Simulation summary

Within HSE03, cubic antiperovskite Sr<sub>3</sub>NSb is found to have a computed minimum direct band gap of 0.739 eV. When Sr3NSb (Pm-3m) is measured, the band gap is 1.15 eV (powder, diffuse reflectance).
rhombohedral NaNCO (space group R3m, No. 160) (at a pressure of 2.5 GPa) was studied in SCAN (remark: doubtful: the cell isn't fully relaxed), where its m<sub>e</sub>* equals 0.61 mₑ.
Within DFT-PBEsol, orthorhombic ordered Sn<sub>0.25</sub>Si<sub>0.75</sub>O<sub>2</sub> (space group Immm, No. 71) is found to have an ε(0) of 26.6.
Within optB88-vdW, chalcopyrite silver aluminum telluride is found to have a cell volume per atom of 31.8 Å³/atom. Experimentally, it has a volume of 29.31 Å³/atom (diffraction).